ordered MnAl0.5In0.25Ga0.25 in P4/mmm, 1/1 SL
functional: rVV10
bulk elastic modulus: 126 GPa

AuCs2CuSeTe in C2/m, 2/2 SL
functional: PBEsol
bulk elastic modulus: 14 GPa

CoGe2Pd in P2_1/c, 2/2 SL
functional: PET-OMat-S (machine-learned potential)
bulk elastic modulus: 138 GPa

CuAu-ordered copper indium sulfide
functional: PBEsol
bulk elastic modulus: 77 GPa
experiment: CuInS2 (I-42d): bulk modulus = 75 GPa

Pd4Si in Cmmm
functional: PET-OMat-S (machine-learned potential)
bulk elastic modulus: 152 GPa
experiment: Pd4Si (amorphous): bulk modulus = 182 GPa (293 K)

AlCdGaTi in Pmmm, 3/3 SL
functional: r2SCAN
bulk elastic modulus: 105 GPa

FeMnMoV4W in Pm, 2/2 SL
functional: SevenNet-0 (machine-learned potential)
bulk elastic modulus: 220 GPa

BiInSe2 in R-3m
functional: PBEsol
bulk elastic modulus: 43 GPa